Calculated properties

| Crystal | Symmetry | System | Theory | Remark | Result | observed |
|---|---|---|---|---|---|---|
| TaFe2 | P63/mmc | Ru substituting for Fe (site 2 of 2), 4.17% Ru | GGA-PBEsol | doubtful | lattice constant a 4.708 Å; lattice constant c 7.772 Å; mean distance from the doped site to its 6 nearest neighbours 2.446 Å; change in volume per atom 0.934 % | - |
| phase III potassium nitrate | - | - | r²SCAN | - | lattice constant a 5.455 Å; lattice constant c 8.686 Å | a = 5.487, c = 9.156 Å (diffraction) |
| AsIn3Sb2 | P21, monoclinic | - | GGA-PBE | - | lattice constant a 6.493 Å; lattice constant b 6.494 Å; lattice constant c 10.23 Å | - |
| Cl6CoIr | - | nanosheet | GGA-PBE | - | lattice constant a 5.963 Å; height between the outermost atoms 2.561 Å | - |
| SSeTa | - | Cl substitutional on S in a sheet, 1 in 12 | GGA-PBEsol | - | lattice constant a 3.401 Å; lattice constant b 5.881 Å; height between the outermost atoms 3.406 Å; mean distance from the doped site to its 3 nearest neighbours 2.669 Å; change in area per atom 0.803 % | - |
| Mo2ReS8W | Imm2, orthorhombic | N substitutional on S (site 4 of 4), 12.5% N | PBE+D3(BJ) | - | lattice constant a 3.103 Å; lattice constant b 24.01 Å; lattice constant c 5.367 Å; mean distance from the doped site to its 3 nearest neighbours 2.048 Å; change in volume per atom -3.132 % | - |
| Se4WZr | - | nanosheet | GGA-PBEsol | - | lattice constant a 3.420 Å; lattice constant b 6.024 Å; mean distance to the nearest neighbour 2.566 Å; height between the outermost atoms 3.488 Å; mean distance from Zr to its 6 nearest neighbours 2.662 Å | - |
| copper cobalt sulfide (CuCo2S4) | I41/amd, tetragonal | - | GGA-PBE | - | lattice constant a 6.702 Å; lattice constant c 9.478 Å | - |
| O8PbSiZr2 | I-4m2, tetragonal | - | GGA-PBEsol | - | lattice constant a 6.769 Å; lattice constant c 6.494 Å; density 6.091 g/cm³; mean distance to the nearest neighbour 1.880 Å; mean distance from Zr to its 4 nearest neighbours 2.125 Å | - |
| Co4Pd3 | C2/m | Cu substituting for Pd (site 2 of 2), 6.67% Cu | GGA-PBEsol | - | lattice constant a 11.04 Å; lattice constant b 2.613 Å; lattice constant c 6.351 Å; mean distance from the doped site to its 12 nearest neighbours 2.623 Å; change in volume per atom -0.752 % | - |
| Al2NP | R3m, rhombohedral | S substitutional on P, 12.5% S | GGA-PBE | - | lattice constant a 3.475 Å; lattice constant c 17.50 Å; change in volume per atom -0.287 % | - |
| Ta3Al5 | P4/mmm | Si substituting for Al (next to 8 Al and 4 Ta), 20% Si | r²SCAN | - | lattice constant a 3.909 Å; lattice constant c 8.321 Å; mean distance from the doped site to its 12 nearest neighbours 2.819 Å; change in volume per atom -1.514 % | - |
| cinnabar mercury telluride | - | Se substitutional on Te, 1 in 12 | r²SCAN | - | lattice constant a 4.678 Å; lattice constant c 10.37 Å; mean distance from the doped site to its 2 nearest neighbours 2.536 Å; change in volume per atom -0.991 % | - |
| ordered In0.125Ga0.875As | P1, triclinic | - | GGA-PBEsol | - | lattice constant a 4.026 Å; lattice constant b 7.767 Å; lattice constant c 12.55 Å | - |
| ordered In0.4Ga0.2Al0.4As | Cm, monoclinic | - | GGA-PBEsol | - | lattice constant a 13.68 Å; lattice constant b 4.126 Å; lattice constant c 10.10 Å; density 4.874 g/cm³; mean distance to the nearest neighbour 2.485 Å; β of the conventional cell 119.5 ° | - |
| Fe4Ni | C2/m, monoclinic | - | GGA-PBE | - | lattice constant a 11.75 Å; lattice constant b 4.033 Å; lattice constant c 2.468 Å; density 8.085 g/cm³; mean distance to the nearest neighbour 2.455 Å; β of the conventional cell 97.85 ° | - |